Computed values

As measured, CuAu (fcc, Fm-3m) has a Young's modulus of 102.97 GPa (polycrystal). r²SCAN gives CuAu II a modulus of rigidity of 37 GPa and a Young's modulus of 103 GPa.

r²SCAN predicts that the Heusler Pd$_2$TiSn(110) surface has an electron work function of 4.43 eV.

HSE gives BiAuO$_2$ (space group P2$_1$/m) a magnetic moment of 0.00 Bohr magnetons per atom.

r2SCAN+U gives Ba2VO4 (space group P21/c) a ΔG_OH* of -1.36 eV and a free energy change from *OH to *O of -0.52 eV.

Experimentally, K2CdO2 (Pbcn) has a volume of 19.20 Å³/atom (diffraction). r2SCANh predicts that K$_2$CdO$_2$ (space group Pbcn) has a volume of 19.0 Å³ per atom.

Measurements on V3Si (Pm-3n) find a volume of 13.15 Å³/atom (diffraction). r2SCAN+rVV10 gives A15 V$_3$Si (space group Pm$\bar{3}$n) a volume of 12.7 Å³ per atom.

r²SCAN predicts that the (10-11) surface of LaMgNi2Ge2 (space group P-3m1) (no spin) has an electron work function of 3.56 eV.

r²SCAN gives Ba$_3$PbTa$_2$O$_9$ (space group P$\bar{3}$m1) a volumetric mass density of 7.86 g/cm³, an energy relative to the most stable decomposition products of 50 meV/atom and an atomisation energy per atom of 6.33 eV/atom.

RPBE predicts that the (01-111) surface of Pt5Cu6 (space group R-3m) (slab: large) has an O adsorption energy (RPBE) of 1.20 eV.

r2SCAN+rVV10 predicts that SnTe$_3$ (space group P2$_1$/m) has a K$_0$ of 22 GPa.

r2SCAN+rVV10 gives CaNd$_2$Te$_4$ (space group I$\bar{4}$2d) a formation enthalpy of -1.76 eV/atom.

r²SCAN predicts that the Zr$_3$BN(130) surface (space group Cmcm) has an electron work function of 3.65 eV.

r2SCAN+rVV10 predicts that the (331) surface of Pt2CdSb (space group Fm-3m) has a surface energy of 0.82 J/m².

r²SCAN predicts that the He$_{\mathrm{i}}$ defect in Sc$_5$TaN$_6$ (space group C2/m) has a binding energy of a single interstitial He atom of -3.51 eV, a ΔV$_{rel}$(He_i) of 5.1 Å^3 and a M$_{tot}$(host cell + one He atom) − M$_{tot}$(host cell) of 0.00 Bohr magnetons.

r²SCAN gives Nd$_5$Ni$_2$Bi (space group I4/mcm) an average vacancy-set energy of 0.72 eV.

r2SCAN+rVV10 gives the Y$_4$CuTe$_3$(201) surface (space group Cmmm) a surface energy of 0.68 J/m².

r²SCAN gives MgNb3O8 (space group Cm) a volume of 13.3 Å³ per atom.

r2SCAN, harmonic gives Zr2Ru (space group P4/mmm) a r2SCAN wavenumber of the lowest Γ-point optical phonon (negative when imaginary) of 80 1/cm, a highest zone-centre mode frequency from r²SCAN, neglecting LO–TO splitting of 250 1/cm, a lowest cell-doubling phonon frequency (r2SCAN, negative if imaginary) of 43 1/cm, a max. imag. phonon freq. (r2SCAN, listed as negative, 0 if none) of 0 1/cm, an ω$_{max}$ (r2SCAN) of 255 1/cm and an average phonon frequency (r2SCAN) of 157 1/cm.

r²SCAN gives Ca$_{16}$IrSi$_7$O$_{32}$ (space group Cm) (remark: the magnetic order is undecided) a highest magnetic moment on any atom of 0.30 Bohr magnetons, a μ_0M_s of 0.01 T and an energy of the lowest non-ferromagnetic order relative to the ferromagnetic state of 0.0 meV per magnetic atom.

r²SCAN predicts that the (331) surface of PdPt6Sb (space group Fm-3m) has a surface energy of 1.56 J/m².

HSE gives Cs$_2$TiTe$_3$O$_{12}$ (space group R$\bar{3}$m) a computed energy gap of 3.33 eV.

r²SCAN gives the Zr$_{54}$Os$_{17}$(110) surface (space group Immm) a surface energy of 1.91 J/m².

When TlCu2Te2 (I4/mmm) is measured, the formation enthalpy is -92 kJ/mol (298 K, EMF). r2SCAN+rVV10 predicts that TlCu$_2$Te$_2$ (space group I4/mmm) has a formation enthalpy of -0.18 eV/atom.

r²SCAN predicts that the (010) surface of Zr4N (space group Cmce) has a r²SCAN adsorption energy of H of -1.12 eV.

r2SCAN+rVV10 gives the (11-1) surface of Pb2BiAsTe2 (space group C2/c) a surface energy of 0.47 J/m².

HSE predicts that Nb$_3$GaN (space group Cmcm) has a computed energy gap of 0.00 eV.

r2SCAN+U predicts that Ca$_{16}$V$_{15}$MoO$_{48}$ (space group P$\bar{1}$) has a volumetric mass density of 4.34 g/cm³ and an energy relative to the most stable decomposition products of 1 meV/atom.

r²SCAN predicts that NaScTiO$_4$ (space group Pmc2$_1$) has a volumetric mass density of 3.89 g/cm³, an energy relative to the most stable decomposition products of 10 meV/atom and an atomisation energy per atom of 6.26 eV/atom.

r²SCAN gives the Ta$_5$Ga$_3$(100) surface (space group I4/mcm) an electron work function of 3.68 eV.

r2SCAN+rVV10 predicts that RbInH2 (space group Cmcm) has a volume of 23.0 Å³ per atom.

r²SCAN gives the (010) surface of BaZnGeS4 (space group I222) a surface energy of 0.30 J/m².

HSE gives Cs$_2$CaCl$_4$ (space group I4/mmm) a computed smallest valence-to-conduction band separation at the same k-point of 6.62 eV.